Computed values

With PBEsol, we obtain for tetragonal SrPd2P2 (P4/mmm, no. 123) a resistivity ρ at 300 K of 26.9 μΩ cm.

With r²SCAN, we obtain for cubic Sr3MgN (Pm-3m, no. 221) a resistivity ρ at 300 K of 29.6 μΩ cm.

Calculations on orthorhombic ZrAuZnSn (Pmmm, no. 47) with r²SCAN yield a resistivity ρ at 300 K of 22.4 μΩ cm.

Calculations on cubic Cu7Ge (Fm-3m, no. 225) with PBEsol yield a resistivity ρ at 300 K of 5.8 μΩ cm.

Calculations on tetragonal Ni5GaAs (P4/mmm, no. 123) with r²SCAN yield a resistivity ρ at 300 K of 13.3 μΩ cm.

With r²SCAN, we obtain for orthorhombic TiNiAl2 (Cmcm, no. 63) a resistivity ρ at 300 K of 29.7 μΩ cm.

Calculations on hexagonal NiCu (P-6m2, no. 187) with PBEsol yield a resistivity ρ at 300 K of 4.0 μΩ cm.

Calculations on trigonal Nb5MoCN5 (P3m1, no. 156) with r²SCAN (remark: doubtful) yield a resistivity ρ at 300 K of 36.6 μΩ cm.

Calculations on orthorhombic Ca2Pd2Cu (Immm, no. 71) with PBEsol yield a resistivity ρ at 300 K of 7.5 μΩ cm.

With PBEsol, we obtain for cubic ReGe (P213, no. 198) (cell parameters taken from ReSi) a resistivity ρ at 300 K of 52.3 μΩ cm.

With r²SCAN, we obtain for ZnNiP (P4/nmm) a resistivity ρ at 300 K of 20.2 μΩ cm.

In the lab, unstrained Ba (Im-3m) shows a resistivity of 33.2 μΩ cm (polycrystal, 293 K, handbook value). With r²SCAN, we obtain for Ba (Im-3m) (-3% biaxial strain in the (001) plane) a resistivity ρ at 300 K of 26.1 μΩ cm.

With r²SCAN, we obtain for Sc3AlO (Pmmm) (on the lattice of Sc3InO) a resistivity ρ at 300 K of 36.0 μΩ cm.

Calculations on ZrTi4VN6 (R3) with PBEsol yield a resistivity ρ at 300 K of 33.3 μΩ cm.

Calculations on tetragonal BaZn2AgSi (I4mm, no. 107) with r²SCAN yield a resistivity ρ at 300 K of 34.3 μΩ cm.

Calculations on hexagonal Hf3VN4 (P-6m2, no. 187) (cell parameters taken from Hf3NbN4) with r²SCAN yield a resistivity ρ at 300 K of 129.6 μΩ cm.

Experiment gives PdCoO2 (R-3m) at ambient pressure a resistivity of 3.05 μΩ cm (in the basal plane, 295 K, ion-beam-patterned bars). Calculations on delafossite PdCoO2 (R-3m, no. 166) (pressurized to 10 GPa) with PBEsol yield a resistivity ρ at 300 K of 3.4 μΩ cm.

Calculations on tetragonal SrZn2AlGe (I4mm, no. 107) with PBEsol yield a resistivity ρ at 300 K of 16.4 μΩ cm.

With PBEsol, we obtain for tetragonal YPt3Ge (P4mm, no. 99) a resistivity ρ at 300 K of 17.6 μΩ cm.

With PBEsol, we obtain for tetragonal LuB2C2 (P4/mbm, no. 127) a resistivity ρ at 300 K of 16.0 μΩ cm.

With PBEsol, we obtain for PdAg (Pmmn) a resistivity ρ at 300 K of 6.1 μΩ cm.

With PBEsol, we obtain for tetragonal Y3Ir2Zn (P4/mmm, no. 123) (remark: doubtful: the k-mesh, or the interpolation on it, may be too coarse) a resistivity ρ at 300 K of 16.9 μΩ cm.

Calculations on trigonal Y2AuCuGe2 (P3m1, no. 156) with PBEsol (remark: doubtful) yield a resistivity ρ at 300 K of 57.4 μΩ cm.

With r²SCAN, we obtain for orthorhombic TaV5 (Cmmm, no. 65) (remark: doubtful) a resistivity ρ at 300 K of 49.0 μΩ cm.

With r²SCAN, we obtain for tetragonal Sc4AgZn (P4/mmm, no. 123) a resistivity ρ at 300 K of 95.7 μΩ cm.

Calculations on orthorhombic Y2PdSn (Amm2, no. 38) with r²SCAN yield a resistivity ρ at 300 K of 51.5 μΩ cm.

In the lab, unstrained HfN (fcc, Fm-3m) shows a resistivity of 33 μΩ cm. Calculations on rock-salt HfN ((111)-plane biaxial strain: +2%) with PBEsol yield a resistivity ρ at 300 K of 12.3 μΩ cm.

With PBEsol, we obtain for WVSiGe3 (Amm2) a resistivity ρ at 300 K of 16.5 μΩ cm.

Calculations on MgLaPt (P4/nmm) with PBEsol yield a resistivity ρ at 300 K of 32.0 μΩ cm.

With PBEsol, we obtain for trigonal Sc2ZrN3 (P-3m1, no. 164) a resistivity ρ at 300 K of 15.9 μΩ cm.

With PBEsol, we obtain for Nb2TaMo2 (I4/mmm) a resistivity ρ at 300 K of 7.3 μΩ cm.

With PBEsol, we obtain for Sr2PdZnN (P4/mmm) a resistivity ρ at 300 K of 28.3 μΩ cm.